DFT results

In the lab, bulk Al2O3 (α, R-3c) shows a band gap of 8.7 eV (single crystal). We ran HSE06@PBE on a (1 0 0)-oriented θ-Al₂O₃ surface (11.4 Å film) and found that its calculated minimum vertical band gap is 6.497 eV.

When LaLuZr₂O₇ in Imma, no. 74 is calculated with SevenNet-l3i5 (machine-learned potential), the mean atomic volume is 14 Å3/atom.

We ran DFT-PBEsol on a (112̄0)-oriented InGaAsSb surface in R3m, no. 160 (4.3 Å film) and found that its calculated minimum vertical band gap is 1.438 eV.

When neutral V_Zr in Hf₂ZrCN₂ in Imm2, no. 44 (30-atom cell) is calculated with DFT (r2SCAN), the D(E) averaged from about 0.4 eV below to about 0.4 eV above EF is 0.203 states/eV per atom.

We ran DFT (LDA) on InGa in Pm3̄m, no. 221 and found that its D(E) averaged from about 0.2 eV below to about 0.2 eV above EF is 0.403 states/eV per atom and its mean Fermi velocity ⟨vF⟩ is 14.41 10⁵ m/s.

When Cd_Ga in GaN in P6₃mc, no. 186 (under +4.5% of biaxial strain in the (0001) plane, 1 in 18) is calculated with DFT-PBE, the substitution energy E_sub is 3.2 eV.

We ran HSE06@PBE on a sheet of InGaSeTe and found that its calculated Eg is 2.1 eV.

When Pb3ZrTi2O9 in Pm is calculated with DFT (r2SCAN), the mean atomic volume is 13 Å3/atom.

When NaLi₂N₃O₆ in Imm2, no. 44 is calculated with r²SCAN0, the calculated Eg is 5.1 eV.

When NiCoB₂ in P2₁/m, no. 11 is calculated with r²SCAN+rVV10, the D(E) averaged from about 0.2 eV below to about 0.2 eV above EF is 0.438 states/eV per atom.

We ran DFT-PBE on a (101̄0)-oriented InGaAl₂O₆ surface in P3̄m1, no. 164 (8.2 Å film) and found that its electron affinity (EA) is 4.3 eV.

We ran BLYP on neutral V_Al in C15 YAl₂ (24-atom cell, Al-rich) (remark: doubtful: it includes the strain energy of another functional's geometry) and found that its formation enthalpy is 1.6 eV.

When the (110) surface of C in Fd-3m (10.1 Å film, hydrogen-capped) is calculated with PET-OMat-S (machine-learned potential), the surface energy γ relative to the bulk crystal and gas-phase H₂ is -0.991 J/m2.

In the lab, TiGe2 (Fddd) shows a volume of 15.97 Å³/atom (diffraction). When TiSi2-type TiGe₂ is calculated with PET-OMat-S (machine-learned potential), the mean atomic volume is 16 Å3/atom.

When a (100) film of CoNiCu (about 12 Å thick ({0001} on the underlying hexagonal axes), with Ir for the outermost Co) is calculated with DFT-PBEsol, the work function φ is 5.7 eV.

We ran DFT (r2SCAN) on Ti substituting for In (site 1 of 3) in In3Al5N8 in Pm (1 in 6) and found that its total magnetization of the cell is 0.906 Bohr magnetons and its maximum atom-resolved spin moment is 0.590 Bohr magnetons.